Relaxed structures from a DFT study of interstitial Fe in Y3Al5O12 (Ia-3d)

They can include metastable forms and reference structures, such as a clean host or a free molecule. Learned potentials proposed many of the starting structures, and made any amorphous part.

A periodic cell (Al20FeO48Y12, charge +2, atomic moments summing to 3.9 μB), relaxed in r2SCAN with forces of up to 0.29 eV/Å left:
81
Lattice="6.0052 6.0052 -6.0052 6.0052 6.0052 6.0052 6.0052 -6.0052 -6.0052" pbc="T T T"
O 11.691 0.6 -10.231
Al 10.943 -0.951 -9.709
O 13.229 2.399 -8.652
Fe 10.938 1.146 -8.42
O 9.138 1.356 -8.28
Al 12.099 3.122 -7.498
O 8.341 3.465 -7.197
O 7.782 -0.392 -6.602
O 11.474 1.763 -6.484
O 6.629 -4.178 -6.384
O 12.637 4.269 -6.34
Al 6.076 -5.921 -6.065
Y 14.908 4.507 -6.059
Al 9.037 -1.487 -6.048
Y 8.934 1.519 -5.979
Al 9.034 4.534 -5.993
O 6.63 1.767 -5.693
O 10.257 -0.331 -5.477
O 7.823 5.684 -5.397
O 13.793 6.417 -5.407
O 5.424 4.283 -5.329
O 8.437 -2.608 -4.802
O 14.366 2.595 -4.818
O 9.652 3.367 -4.806
Y 6.057 -2.913 -4.557
Al 6.128 2.858 -4.479
Y 12.007 3.014 -4.489
O 6.356 -0.59 -4.22
O 12.37 0.609 -4.205
O 11.667 5.409 -4.226
O 15.275 4.722 -3.71
O 8.631 1.212 -3.618
O 9.435 7.25 -3.6
O 4.818 2.478 -3.371
O 7.289 3.574 -3.382
O 13.17 8.477 -3.379
Y 4.489 0.012 -3.001
Al 7.499 0.006 -3.01
Y 10.491 0.007 -2.998
Al 9.056 2.994 -2.993
Al 14.949 2.968 -3.011
Y 7.672 5.999 -3.018
Al 10.569 6.022 -3.009
Y 13.555 6.011 -3.006
O 13.203 3.601 -2.651
O 4.803 -2.451 -2.623
O 10.804 2.37 -2.634
O 8.608 -1.216 -2.399
O 2.635 1.217 -2.401
O 9.441 4.791 -2.412
O 5.661 5.264 -2.041
O 6.369 0.617 -1.798
O 11.672 6.635 -1.795
Y 6.071 2.95 -1.474
Al 12.001 3.018 -1.514
Y 12.011 9.02 -1.528
O 3.611 3.374 -1.254
O 8.452 2.631 -1.206
O 9.636 8.67 -1.209
O 4.244 -0.354 -0.615
O 10.248 0.333 -0.559
O 7.793 6.355 -0.639
O 11.39 4.23 -0.389
Al 6.006 0.044 0.025
Y 3.042 1.533 -0.013
Al 9.044 1.505 0.031
Y 9.037 4.5 0
Al 12.008 5.992 -0.039
Al 9.015 7.502 -0.021
Al 6.055 5.993 0.066
O 6.604 4.233 0.338
O 5.389 1.811 0.371
O 10.235 6.389 0.597
O 9.621 2.647 1.253
Al 5.969 3.046 1.487
O 8.635 4.822 2.389
O 4.779 3.669 2.629
Al 3.032 3.025 2.98
Al 8.908 3.086 3.006
Al 7.498 6.015 3.016
O 6.363 5.4 4.239

A periodic cell (Al20FeO48Y12, charge +4, atomic moments summing to 1.9 μB), relaxed in r2SCAN with forces of up to 0.34 eV/Å left:
81
Lattice="6.0052 6.0052 -6.0052 6.0052 6.0052 6.0052 6.0052 -6.0052 -6.0052" pbc="T T T"
O 11.558 0.711 -10.157
Al 10.879 -0.872 -9.695
O 13.029 2.208 -8.616
O 10.817 3.35 -8.631
O 9.413 1.251 -8.371
Fe 11.129 1.329 -8.405
Al 12.135 3.21 -7.461
O 8.4 3.372 -7.23
O 7.797 -0.361 -6.611
O 11.403 1.779 -6.566
O 6.614 -4.186 -6.382
O 12.656 4.292 -6.291
Y 14.927 4.509 -6.051
Al 9.038 -1.487 -6.043
Al 9.021 4.513 -6.02
Y 8.931 1.501 -5.93
O 6.623 1.801 -5.663
O 10.255 -0.331 -5.453
O 7.79 5.667 -5.412
O 13.804 6.423 -5.403
O 5.409 4.357 -5.289
O 8.432 -2.624 -4.787
O 14.359 2.598 -4.821
O 9.62 3.368 -4.795
Y 6.067 -2.887 -4.608
Al 6.11 2.911 -4.465
Y 12.011 3.021 -4.455
O 6.331 -0.605 -4.215
O 12.363 0.616 -4.225
O 11.675 5.408 -4.21
O 15.247 4.716 -3.693
O 8.611 1.214 -3.612
O 9.418 7.248 -3.593
O 4.811 2.475 -3.361
O 13.232 8.422 -3.37
O 7.231 3.646 -3.323
Y 4.476 0.124 -3.057
Al 7.489 -0.008 -3.018
Y 10.489 0.002 -3.01
Al 9.053 2.996 -2.981
Al 14.935 2.977 -3.004
Y 7.7 5.96 -3.04
Al 10.577 6.03 -2.997
Y 13.547 5.999 -3.019
O 10.798 2.357 -2.64
O 13.195 3.609 -2.646
O 8.559 -1.279 -2.421
O 2.611 1.235 -2.397
O 9.454 4.791 -2.406
O 5.564 5.554 -2.015
O 6.361 0.603 -1.798
O 11.685 6.664 -1.796
Y 6.083 2.867 -1.459
Al 11.99 3.013 -1.522
Y 12.037 9.005 -1.527
O 8.444 2.625 -1.221
O 3.636 3.383 -1.248
O 9.61 8.668 -1.236
O 4.242 -0.388 -0.644
O 10.252 0.333 -0.579
O 7.771 6.351 -0.639
O 11.402 4.246 -0.41
Al 12.074 0.074 -0.116
Al 6.004 0.043 0.043
Y 3.038 1.519 -0.026
Al 9.048 1.511 0.019
Y 9.045 4.512 -0.027
Al 12.003 6.013 -0.045
Al 8.994 7.504 -0.034
Al 6.049 5.968 0.066
O 6.596 4.21 0.305
O 5.388 1.785 0.394
O 10.234 6.409 0.58
O 9.619 2.676 1.223
Al 6.019 3.017 1.487
O 8.674 4.832 2.401
O 4.834 3.658 2.622
Al 3.129 3.026 2.949
Al 8.932 3.09 2.957
Al 7.501 6.018 2.996
O 6.376 5.377 4.216

A periodic cell (Al20FeO48Y12, charge +4, atomic moments summing to 3.8 μB), relaxed in r2SCAN:
81
Lattice="6.0052 6.0052 -6.0052 6.0052 6.0052 6.0052 6.0052 -6.0052 -6.0052" pbc="T T T"
O 11.471 0.492 -10.084
O 12.877 2.148 -8.653
Fe 11.137 1.117 -8.41
O 9.396 1.33 -8.394
Al 12.024 3.238 -7.518
O 8.399 3.407 -7.22
O 11.331 1.763 -6.653
O 7.81 -0.359 -6.633
O 6.572 -4.193 -6.315
O 12.624 4.27 -6.319
Y 14.898 4.515 -6.054
Al 9.031 -1.489 -6.038
Y 8.96 1.504 -5.957
Al 9.029 4.525 -6.002
O 6.663 1.779 -5.693
O 10.268 -0.348 -5.459
O 5.454 4.304 -5.374
O 7.786 5.668 -5.391
O 13.789 6.437 -5.432
O 8.429 -2.611 -4.764
O 14.356 2.603 -4.813
O 9.661 3.366 -4.806
Y 6.054 -2.819 -4.57
Al 6.208 2.901 -4.51
Y 12.018 3.033 -4.46
O 6.364 -0.559 -4.254
O 12.35 0.638 -4.244
O 11.686 5.422 -4.207
O 15.195 4.738 -3.707
O 8.629 1.217 -3.62
Al 4.882 4.79 -3.617
O 9.403 7.259 -3.58
O 4.856 2.796 -3.372
O 7.315 3.618 -3.365
O 13.25 8.427 -3.355
Y 4.478 0.007 -3.023
Al 7.493 0.01 -3.025
Y 10.492 0.015 -3.004
Al 9.081 2.992 -2.984
Al 14.888 2.996 -2.993
Y 7.689 5.929 -3.045
Al 10.583 6.046 -2.996
Y 13.562 6.044 -3.022
O 4.787 -2.291 -2.654
O 10.803 2.348 -2.631
O 13.168 3.591 -2.627
O 8.555 -1.272 -2.431
O 2.653 1.235 -2.427
O 9.47 4.798 -2.409
O 5.618 5.304 -1.942
O 6.344 0.628 -1.823
O 11.681 6.685 -1.796
Al 11.976 2.997 -1.494
Y 12.05 9.03 -1.516
Y 6.123 2.897 -1.439
O 8.468 2.634 -1.211
O 3.584 3.367 -1.239
O 9.581 8.671 -1.247
O 4.23 -0.347 -0.599
O 10.244 0.32 -0.582
O 7.762 6.353 -0.633
O 11.401 4.262 -0.41
Al 12.012 6.027 -0.058
Al 5.993 0.052 0.042
Y 3.026 1.53 -0.014
Al 9.066 1.511 0.031
Y 9.055 4.517 -0.016
Al 8.987 7.512 -0.029
Al 6.067 5.904 0.085
O 6.645 4.188 0.35
O 5.388 1.803 0.399
O 10.239 6.435 0.601
O 9.666 2.672 1.235
Al 6.039 3.004 1.507
O 8.615 4.841 2.357
O 4.856 3.669 2.632
Al 3.168 3.048 2.945
Al 8.959 3.127 2.968
Al 7.495 6.047 2.977
O 6.384 5.414 4.21
Al 6.047 6.046 5.91

A periodic cell (Al20FeO48Y12), relaxed in r2SCAN with forces of up to 0.19 eV/Å left:
81
Lattice="6.0052 6.0052 -6.0052 6.0052 6.0052 6.0052 6.0052 -6.0052 -6.0052" pbc="T T T"
O 11.576 0.657 -10.29
Al 10.503 0.034 -9.029
O 13.254 2.479 -8.676
O 9.373 1.243 -8.412
Al 12.013 3.011 -7.533
O 8.402 3.394 -7.225
O 7.802 -0.341 -6.64
O 6.573 -4.201 -6.451
O 11.414 1.799 -6.393
O 12.62 4.222 -6.397
Al 9.025 -1.462 -6.037
Y 9.002 1.525 -6.02
Al 9.006 4.53 -6.014
Y 15.012 4.516 -6.02
Al 11.967 0.01 -5.947
O 6.609 1.796 -5.662
O 7.764 5.672 -5.483
O 10.212 -0.334 -5.377
O 13.799 6.382 -5.417
O 8.443 -2.559 -4.808
O 14.413 2.662 -4.797
O 9.607 3.392 -4.8
Y 6.002 -2.941 -4.55
Al 5.992 2.99 -4.523
Y 12.018 3.017 -4.525
O 6.376 -0.572 -4.232
O 12.366 0.622 -4.205
O 11.65 5.41 -4.245
Fe 7.503 7.013 -4.013
O 9.438 7.281 -3.655
O 8.655 1.204 -3.624
O 15.381 4.819 -3.631
O 4.779 2.404 -3.384
O 7.235 3.481 -3.38
O 13.228 8.42 -3.381
Al 3.003 -2.993 -3
Al 9.039 -2.951 -3.023
Y 4.501 0.008 -3.008
Al 7.515 0.003 -3.018
Y 10.509 0.005 -3.01
Al 9.056 2.945 -3.011
Al 15.009 3.031 -3.022
Al 10.522 6.027 -3.036
Y 13.514 6.027 -3.021
O 10.811 2.373 -2.668
O 13.219 3.64 -2.66
O 4.787 -2.383 -2.647
Y 7.513 5.538 -2.533
O 8.648 -1.197 -2.392
O 2.632 1.232 -2.43
O 9.529 4.728 -2.373
O 6.379 0.604 -1.799
O 11.646 6.636 -1.815
O 5.494 5.377 -1.727
Y 5.978 2.936 -1.492
Al 11.996 3.036 -1.538
Y 12.018 9.023 -1.512
O 8.421 2.644 -1.218
O 3.598 3.393 -1.244
O 9.614 8.642 -1.221
O 4.225 -0.358 -0.619
O 10.207 0.371 -0.637
O 7.782 6.385 -0.475
O 11.418 4.249 -0.389
Al 11.98 0.021 -0.052
Y 3.005 1.541 -0.063
Al 6.008 -0.003 -0.01
Al 9.01 1.504 -0.008
Al 12.018 6.027 -0.027
Al 9.026 7.527 0.016
Y 9.039 4.493 0.068
O 5.418 1.79 0.361
O 6.594 4.222 0.358
O 11.404 10.228 0.364
O 10.238 6.387 0.6
O 9.596 2.641 1.212
Al 6.006 3.011 1.496
O 8.637 4.801 2.396
O 4.808 3.635 2.631
Al 7.501 6.02 3
O 6.365 5.394 4.198

A periodic cell (Al20FeO48Y12, atomic moments summing to 2 μB), relaxed in r2SCAN with forces of up to 0.21 eV/Å left:
81
Lattice="6.0052 6.0052 -6.0052 6.0052 6.0052 6.0052 6.0052 -6.0052 -6.0052" pbc="T T T"
O 11.54 0.652 -10.302
Al 10.499 0.027 -9.03
O 13.246 2.544 -8.659
O 9.371 1.237 -8.414
Al 12.004 3.03 -7.521
O 8.407 3.379 -7.234
O 7.803 -0.349 -6.635
O 6.579 -4.199 -6.431
O 11.409 1.802 -6.392
O 12.615 4.232 -6.382
Al 9.024 -1.472 -6.034
Y 9 1.519 -6.02
Al 9.017 4.519 -6.033
Y 15.01 4.522 -6.023
Al 11.962 0.013 -5.941
O 6.61 1.797 -5.665
O 7.772 5.655 -5.549
O 10.208 -0.339 -5.376
O 13.802 6.387 -5.412
O 8.438 -2.577 -4.81
O 14.412 2.665 -4.798
O 9.612 3.39 -4.805
Y 5.991 -2.915 -4.548
Al 5.994 2.989 -4.525
Y 12.02 3.018 -4.52
O 6.377 -0.572 -4.234
O 12.365 0.628 -4.206
O 11.652 5.413 -4.239
Fe 7.5 6.988 -3.992
O 9.472 7.292 -3.653
O 8.656 1.204 -3.629
O 15.376 4.811 -3.628
O 4.781 2.406 -3.384
O 7.239 3.475 -3.383
O 13.225 8.415 -3.385
Al 9.044 -2.94 -3.017
Y 4.501 0.013 -3.014
Al 7.515 0.008 -3.018
Y 10.511 0.007 -3.01
Al 9.061 2.939 -3.015
Al 15.008 3.032 -3.026
Al 10.523 6.027 -3.029
Y 13.513 6.022 -3.018
O 10.815 2.373 -2.663
O 13.218 3.634 -2.653
O 4.778 -2.377 -2.645
Y 7.514 5.502 -2.493
O 8.654 -1.185 -2.393
O 2.633 1.233 -2.429
O 9.534 4.723 -2.371
O 6.379 0.605 -1.8
O 11.65 6.632 -1.809
O 5.487 5.376 -1.722
Y 5.984 2.927 -1.488
Al 11.997 3.032 -1.53
Y 12.018 9.024 -1.517
O 8.425 2.645 -1.219
O 3.601 3.389 -1.245
O 9.616 8.645 -1.219
O 4.234 -0.359 -0.626
O 10.206 0.373 -0.647
O 7.779 6.388 -0.468
O 11.415 4.25 -0.386
Al 11.974 0.015 -0.068
Y 3.018 1.54 -0.086
Al 6.011 0 -0.004
Al 9.015 1.506 -0.008
Al 12.019 6.03 -0.029
Al 9.025 7.53 0.016
Y 9.035 4.493 0.078
O 5.416 1.789 0.359
O 6.591 4.222 0.359
O 11.403 10.227 0.363
O 10.238 6.389 0.599
O 9.599 2.644 1.214
Al 6.002 3.01 1.497
O 8.636 4.802 2.397
O 4.809 3.645 2.63
Al 9.005 3.008 3.003
Al 7.501 6.021 2.995
O 6.361 5.394 4.185

A periodic cell (Al20FeO48Y12, charge +3, atomic moments summing to 4.8 μB), relaxed in r2SCAN with forces of up to 0.37 eV/Å left:
81
Lattice="6.0052 6.0052 -6.0052 6.0052 6.0052 6.0052 6.0052 -6.0052 -6.0052" pbc="T T T"
O 11.62 0.583 -10.165
O 13.241 2.383 -8.666
Fe 10.961 1.153 -8.392
O 9.191 1.311 -8.302
Al 12.163 3.158 -7.512
O 8.361 3.429 -7.204
O 7.783 -0.388 -6.604
O 11.476 1.752 -6.574
O 6.614 -4.182 -6.365
O 12.642 4.277 -6.328
Al 9.043 -1.481 -6.05
Y 14.916 4.514 -6.056
Al 9.027 4.53 -6.001
Y 8.909 1.514 -5.949
O 6.632 1.76 -5.693
O 10.26 -0.313 -5.478
O 5.439 4.282 -5.353
O 7.808 5.681 -5.393
O 13.789 6.419 -5.408
O 8.444 -2.603 -4.804
O 14.359 2.602 -4.818
O 9.64 3.364 -4.805
Y 6.083 -2.882 -4.579
Al 6.153 2.86 -4.489
Y 12.003 3.018 -4.483
O 6.346 -0.595 -4.212
O 12.37 0.619 -4.213
O 11.663 5.401 -4.227
O 15.271 4.731 -3.706
Al 4.95 4.948 -3.702
O 8.608 1.23 -3.616
O 9.437 7.246 -3.605
O 4.827 2.557 -3.375
O 7.262 3.624 -3.365
O 13.185 8.459 -3.372
Y 4.484 0.046 -3.014
Al 7.493 0.011 -3.008
Y 10.487 0.009 -2.994
Al 9.056 3.005 -2.984
Al 14.932 2.982 -3.007
Y 7.688 6.006 -3.019
Al 10.571 6.022 -3.009
Y 13.538 5.997 -3.016
O 4.821 -2.562 -2.624
O 10.799 2.365 -2.636
O 13.191 3.602 -2.65
O 8.596 -1.218 -2.4
O 2.637 1.23 -2.409
O 9.441 4.795 -2.408
O 5.594 5.335 -2.008
O 6.356 0.627 -1.804
O 11.671 6.64 -1.796
Y 6.079 2.93 -1.454
Al 11.993 3.011 -1.513
Y 12.006 9.018 -1.529
O 3.616 3.376 -1.253
O 8.45 2.633 -1.206
O 9.631 8.671 -1.213
O 4.24 -0.366 -0.632
O 10.251 0.335 -0.558
O 7.788 6.352 -0.638
O 11.389 4.235 -0.396
Al 12.072 0.075 -0.065
Al 6 0.045 0.028
Y 3.041 1.53 -0.013
Al 9.044 1.506 0.034
Y 9.046 4.503 -0.003
Al 12.003 5.992 -0.047
Al 9.011 7.507 -0.02
Al 6.068 5.97 0.084
O 6.608 4.221 0.342
O 5.386 1.804 0.38
O 10.237 6.402 0.604
O 9.624 2.649 1.256
Al 5.978 3.032 1.496
O 8.653 4.827 2.401
O 4.788 3.67 2.629
Al 3.048 3.026 2.973
Al 8.906 3.088 2.993
Al 7.5 6.022 3.012
O 6.368 5.403 4.233

A periodic cell (Al20FeO48Y12, charge +6), relaxed in r2SCAN with forces of up to 0.33 eV/Å left:
81
Lattice="6.0052 6.0052 -6.0052 6.0052 6.0052 6.0052 6.0052 -6.0052 -6.0052" pbc="T T T"
O 11.506 0.549 -10.064
O 12.863 2.073 -8.629
O 10.781 3.337 -8.647
O 9.454 1.226 -8.439
Fe 11.097 1.207 -8.402
Al 12.067 3.18 -7.466
O 8.434 3.33 -7.24
O 7.814 -0.347 -6.639
O 11.393 1.706 -6.613
O 6.6 -4.2 -6.341
O 12.629 4.269 -6.321
Y 14.91 4.53 -6.073
Al 9.036 -1.479 -6.025
Al 9.045 4.501 -6.031
Y 8.929 1.488 -5.87
O 6.648 1.771 -5.663
O 10.257 -0.335 -5.414
O 5.46 4.325 -5.378
O 7.81 5.652 -5.413
O 13.771 6.43 -5.439
O 8.427 -2.617 -4.77
O 14.37 2.633 -4.803
O 9.649 3.364 -4.796
Y 6.059 -2.869 -4.603
Al 6.202 2.923 -4.502
Y 12.018 3.036 -4.437
O 6.334 -0.605 -4.225
O 12.375 0.654 -4.225
O 11.648 5.415 -4.221
Al 4.894 4.832 -3.655
O 15.204 4.787 -3.71
O 8.607 1.232 -3.604
O 9.392 7.269 -3.583
O 4.845 2.806 -3.366
O 13.253 8.417 -3.368
O 7.271 3.672 -3.331
Y 4.477 0.118 -3.061
Y 7.709 5.934 -3.055
Y 13.49 6.026 -3.05
Al 7.489 -0.004 -3.023
Y 10.506 0.022 -2.993
Al 9.08 3.002 -2.965
Al 14.894 3.025 -2.981
Al 10.562 6.046 -2.991
O 10.805 2.351 -2.626
O 13.173 3.625 -2.625
O 8.567 -1.271 -2.436
O 2.65 1.271 -2.416
O 9.463 4.797 -2.397
O 5.516 5.508 -1.951
O 6.341 0.631 -1.831
O 11.67 6.679 -1.796
Al 11.983 3.004 -1.494
Y 12.039 9.008 -1.518
Y 6.133 2.862 -1.437
O 9.575 8.68 -1.258
O 8.459 2.635 -1.214
O 3.623 3.408 -1.243
O 4.241 -0.387 -0.67
O 10.265 0.333 -0.55
O 7.762 6.366 -0.63
O 11.398 4.258 -0.402
Al 11.999 6.022 -0.055
Al 5.985 0.04 0.019
Y 3.033 1.522 -0.028
Al 9.045 1.507 0.021
Y 9.054 4.526 -0.032
Al 8.992 7.531 -0.033
Al 6.059 5.945 0.113
O 6.624 4.205 0.321
O 5.375 1.789 0.398
O 10.237 6.451 0.599
O 9.617 2.663 1.235
Al 6.038 3.008 1.491
O 8.676 4.864 2.388
O 4.874 3.675 2.627
Al 3.201 3.066 2.928
Al 8.916 3.147 2.932
Al 7.514 6.057 2.993
O 6.406 5.384 4.201
Al 6.085 6.04 5.879

A periodic cell (Al20FeO48Y12, charge +6, atomic moments summing to 3.8 μB), relaxed in r2SCAN with forces of up to 0.33 eV/Å left:
81
Lattice="6.0052 6.0052 -6.0052 6.0052 6.0052 6.0052 6.0052 -6.0052 -6.0052" pbc="T T T"
O 11.548 0.862 -10.071
Al 10.828 -0.7 -9.637
O 13.064 2.16 -8.558
O 10.98 3.395 -8.59
O 9.496 1.335 -8.365
Fe 11.237 1.512 -8.249
O 11.579 -0.368 -7.987
Al 12.629 3.72 -7.837
O 8.414 3.38 -7.248
O 7.79 -0.354 -6.625
O 11.355 1.694 -6.506
O 6.58 -4.203 -6.423
O 12.654 4.283 -6.246
Al 9.027 -1.501 -6.047
Al 9.032 4.525 -6.038
Y 14.952 4.514 -5.955
Y 8.92 1.508 -5.931
Al 11.991 6.04 -5.949
O 6.608 1.843 -5.647
O 10.235 -0.357 -5.426
O 7.779 5.666 -5.425
O 13.805 6.436 -5.391
O 5.396 4.466 -5.198
O 8.415 -2.641 -4.795
O 14.384 2.598 -4.813
O 9.607 3.374 -4.803
Y 6.052 -2.906 -4.699
Al 6.077 2.972 -4.452
Y 12.024 2.998 -4.545
O 6.298 -0.603 -4.256
O 12.359 0.591 -4.23
O 11.676 5.417 -4.2
O 15.24 4.749 -3.656
O 8.636 1.18 -3.615
O 9.413 7.228 -3.596
O 4.8 2.455 -3.361
O 13.226 8.433 -3.371
O 7.242 3.627 -3.306
Al 7.441 0.05 -3.088
Y 4.448 0.174 -3.093
Y 7.692 5.932 -3.061
Y 10.519 0.017 -3.037
Al 9.055 2.986 -2.983
Al 14.943 2.986 -3.001
Al 10.573 6.022 -2.991
Y 13.537 6.027 -3.023
O 10.795 2.343 -2.684
O 13.196 3.615 -2.673
O 8.188 -1.445 -2.406
O 2.584 1.241 -2.391
O 9.459 4.772 -2.411
O 6.347 0.564 -1.811
O 11.677 6.684 -1.798
Al 11.982 3.007 -1.578
Y 6.081 2.846 -1.466
Y 12.033 9.007 -1.524
O 3.639 3.386 -1.255
O 8.449 2.618 -1.223
O 9.602 8.707 -1.241
O 4.24 -0.362 -0.645
O 10.235 0.315 -0.609
O 7.764 6.341 -0.635
O 11.397 4.253 -0.465
Al 11.977 6.042 -0.058
Al 8.983 7.513 -0.052
Y 3.029 1.513 -0.045
Al 9.055 1.514 0.01
Y 9.033 4.518 -0.036
Al 6.039 5.93 0.063
O 6.591 4.194 0.3
O 5.38 1.781 0.405
O 10.219 6.41 0.55
O 9.631 2.688 1.229
Al 5.999 3.022 1.491
O 8.69 4.83 2.4
O 4.795 3.681 2.622
Al 3.141 2.969 2.917
Al 8.932 3.098 2.951
Al 7.503 6.007 2.993
O 6.373 5.347 4.2
Al 6.073 6.059 5.853

A periodic cell (Al20FeO48Y12, charge +5, atomic moments summing to 2.9 μB), relaxed in r2SCAN with forces of up to 0.10 eV/Å left:
81
Lattice="6.0052 6.0052 -6.0052 6.0052 6.0052 6.0052 6.0052 -6.0052 -6.0052" pbc="T T T"
O 11.44 0.628 -10.079
Al 10.872 -1.11 -9.638
O 12.997 2.138 -8.645
O 10.816 3.236 -8.618
Fe 11.111 1.269 -8.426
O 9.404 1.216 -8.349
Al 12.177 3.171 -7.469
O 8.407 3.358 -7.234
O 7.792 -0.358 -6.601
O 11.411 1.734 -6.602
O 6.587 -4.197 -6.347
O 12.638 4.287 -6.314
Y 14.917 4.525 -6.054
Al 9.035 -1.482 -6.034
Al 9.031 4.513 -6.033
Y 8.937 1.497 -5.911
O 6.636 1.786 -5.659
O 10.261 -0.334 -5.442
O 7.795 5.669 -5.413
O 13.785 6.434 -5.437
O 5.451 4.363 -5.336
O 8.43 -2.621 -4.777
O 14.352 2.613 -4.819
O 9.635 3.372 -4.802
Y 6.083 -2.863 -4.603
Al 6.19 2.941 -4.497
Y 12.004 3.034 -4.454
O 6.318 -0.616 -4.204
O 12.371 0.628 -4.226
O 11.666 5.415 -4.222
O 15.193 4.751 -3.714
O 8.608 1.217 -3.609
O 9.417 7.254 -3.595
O 4.84 2.761 -3.368
O 13.234 8.417 -3.368
O 7.277 3.665 -3.331
Y 4.478 0.172 -3.068
Al 7.486 -0.006 -3.018
Y 10.494 0.008 -3.013
Al 9.072 3 -2.978
Al 14.884 3.02 -2.995
Y 7.703 5.949 -3.044
Al 10.578 6.039 -2.999
Y 13.524 6.014 -3.035
O 10.798 2.35 -2.641
O 13.162 3.619 -2.632
O 8.545 -1.286 -2.426
O 2.627 1.266 -2.421
O 9.468 4.798 -2.403
O 5.546 5.513 -1.976
O 6.345 0.641 -1.826
O 11.679 6.671 -1.794
Al 11.971 3.003 -1.508
Y 12.033 8.999 -1.524
Y 6.129 2.88 -1.441
O 8.461 2.637 -1.218
O 3.607 3.395 -1.247
O 9.595 8.673 -1.243
O 4.239 -0.382 -0.675
O 10.258 0.333 -0.584
O 7.775 6.348 -0.632
O 11.396 4.25 -0.402
Al 12.002 6.018 -0.051
Al 5.991 0.047 0.028
Y 3.041 1.529 -0.025
Al 9.054 1.512 0.02
Y 9.057 4.517 -0.02
Al 8.99 7.517 -0.03
Al 6.064 5.951 0.094
O 6.62 4.206 0.326
O 5.379 1.793 0.388
O 10.241 6.441 0.6
O 9.617 2.672 1.236
Al 6.02 3.01 1.492
O 8.709 4.845 2.419
O 4.846 3.665 2.627
Al 3.161 3.037 2.941
Al 8.913 3.098 2.952
Al 7.514 6.032 2.988
O 6.393 5.375 4.196
Al 6.071 6.045 5.861

A periodic cell (Al20FeO48Y12, charge -2), relaxed in r2SCAN with forces of up to 0.35 eV/Å left:
81
Lattice="6.0052 6.0052 -6.0052 6.0052 6.0052 6.0052 6.0052 -6.0052 -6.0052" pbc="T T T"
O 11.511 0.152 -10.343
Fe 11.044 1.93 -9.774
Al 10.48 -0.009 -8.867
O 13.523 2.604 -8.488
O 9.179 1.142 -8.22
Al 11.966 2.797 -7.662
O 8.351 3.408 -7.201
O 7.766 -0.464 -6.537
O 6.707 -4.197 -6.429
O 12.533 4.159 -6.444
O 11.359 1.761 -6.317
Al 9.098 -1.496 -6.037
Y 8.976 1.498 -5.98
Al 8.994 4.524 -6.002
Y 15.047 4.497 -6.018
Al 12.002 5.95 -6.034
O 6.611 1.774 -5.654
O 10.236 -0.35 -5.371
O 7.802 5.67 -5.419
O 13.789 6.308 -5.428
O 8.697 -2.629 -4.775
O 14.413 2.652 -4.817
O 9.597 3.397 -4.799
Y 6.462 -2.728 -4.564
Y 11.994 3.019 -4.566
Al 5.994 3.01 -4.53
O 6.384 -0.452 -4.191
O 12.389 0.633 -4.212
O 11.604 5.383 -4.233
O 8.649 1.252 -3.607
O 9.429 7.238 -3.617
O 15.337 4.783 -3.543
O 4.787 2.401 -3.397
O 7.205 3.574 -3.398
O 13.183 8.366 -3.351
Y 4.493 -0.023 -3.004
Al 7.536 0.057 -2.961
Y 10.528 0.066 -2.999
Al 15.009 3.006 -3.015
Al 8.979 3.052 -3.013
Al 10.467 5.974 -3
Y 13.481 5.96 -2.998
Y 7.315 6.282 -3.023
Al 9.17 9.038 -2.965
O 13.201 3.592 -2.656
O 4.674 -2.361 -2.637
O 10.777 2.428 -2.647
O 8.719 -1.13 -2.387
O 2.658 1.229 -2.43
O 9.32 4.804 -2.38
O 6.367 0.606 -1.773
O 11.628 6.568 -1.791
O 5.601 5.281 -1.693
Y 6.018 3.017 -1.524
Al 11.99 3.005 -1.504
Y 12.029 8.973 -1.5
O 8.391 2.615 -1.233
O 3.614 3.354 -1.243
O 9.737 8.623 -1.183
O 4.205 -0.362 -0.622
O 10.225 0.4 -0.647
O 7.768 6.399 -0.581
O 11.362 4.235 -0.392
Y 3.04 1.496 0.002
Al 8.979 1.479 -0.007
Y 8.996 4.496 -0.017
Al 6.001 6.001 0.019
Al 11.989 6.016 -0.01
Al 9.01 7.512 -0.016
O 11.4 10.148 0.265
O 5.43 1.78 0.362
O 6.624 4.211 0.394
O 10.205 6.368 0.607
O 9.353 2.628 1.244
Al 6.016 2.991 1.499
O 8.583 4.812 2.406
O 4.873 3.656 2.669
Al 8.888 3.047 3.038
Al 7.503 6.048 3.006
O 6.382 5.435 4.209
Al 6.016 5.999 5.96
